{"formula": "Li5CdAg6Sn4", "sg": "Fmm2", "xc": "GGA-PBE", "longest distance from Ag to its first shell of neighbours [Å]": 3.126}
{"formula": "Zr₃Si₃N₈", "sg": "No. 174", "xc": "GGA-PBEsol", "mean electron mass [electron masses]": 0.46}
{"formula": "delafossite TaCuN₂", "case": "+2.4% biaxial strain parallel to (0001)", "xc": "GGA-PBEsol", "energy relative to the unstrained cell [meV/atom]": 15.54, "mean in-plane stress, positive in tension [GPa]": 8.759}
{"formula": "Al₇Sn", "sg": "No. 123", "xc": "optB86b-vdW", "remark": "doubtful", "density of states within about 0.2 eV of the Fermi level [states/eV per atom]": 0.394}
{"formula": "Sn2Si3CGe4", "sg": "Imm2", "case": "+1% biaxial strain in the (001) plane", "xc": "r²SCAN", "density of states within about 0.2 eV of the Fermi level [states/eV per atom]": 0.094, "energy relative to the unstrained cell [meV/atom]": 1.839, "mean in-plane stress, positive in tension [GPa]": 1.431}
{"formula": "CuAgCeGe₂", "sg": "No. 119", "case": "-1% biaxial strain parallel to (001)", "xc": "GGA-PBEsol", "largest spin moment on one atom [μB]": 0.718}
{"formula": "Heusler SnCuNi₂", "xc": "GGA-PBEsol", "density of states within about 0.2 eV of the Fermi level [states/eV per atom]": 0.539, "mean Fermi velocity [10⁵ m/s]": 6.227, "elastic constant C11 [GPa]": 170.3, "elastic constant C12 [GPa]": 172.5, "elastic constant C44 [GPa]": 98.84}
{"formula": "chalcopyrite Ga₀.₅Al₀.₅N", "xc": "PET-MAD-S 1.6 (machine-learned potential)", "volume [Å³ per atom]": 10.9}
{"formula": "HfZnP₂", "sg": "No. 160", "case": "at 2 gigapascals", "xc": "GGA-PBE", "volume [Å³ per atom]": 22.3}
{"formula": "ScInN2", "sg": "R-3m", "case": "+1.5% uniaxial strain along [0001]", "xc": "GGA-PBEsol", "computed smallest direct gap [eV]": 2.261}
{"formula": "Ni₅PdFeRe", "sg": "No. 123", "xc": "MACE-MPA-0 (machine-learned potential)", "remark": "without LO-TO splitting", "top optical phonon [cm⁻¹]": 234}
{"formula": "NiFeO₂", "sg": "No. 166", "xc": "GGA-PBE", "largest spin moment on one atom [μB]": 3.399}
{"formula": "SiO₂", "sg": "No. 20", "case": "-1% biaxial strain parallel to (001)", "measured": "unstrained SiO2 (C2221): volume 15.08 Å³/atom (diffraction)", "xc": "r²SCAN", "volume [Å³ per atom]": 14.6}
{"formula": "ScLuSi₂O₇", "sg": "No. 5", "case": "+0.8% biaxial strain parallel to (010)", "xc": "GGA-PBE", "remark": "doubtful", "hole mass (harmonic mean over directions) [m_e]": 2.245}
{"formula": "ordered Ga₀.₅Al₁.₅O₃", "sg": "No. 8", "xc": "LDA", "hole mass (harmonic mean over directions) [m_e]": 4.276}
{"formula": "TiMoAl4", "sg": "Amm2", "xc": "r²SCAN", "energy of formation [eV per atom]": -0.34}